SrCeI4 (C2/c): calculated and measured properties

Volume: calculated: r²SCAN+U 40.1 Å³/atom; r2SCAN meta-GGA 40.11 Å³/atom; DFT (PBEsol) 37.12 Å³/atom; CHGNet 0.3.0 (machine-learned potential) 40.49 Å³/atom | lab: 38.24 Å³/atom (diffraction)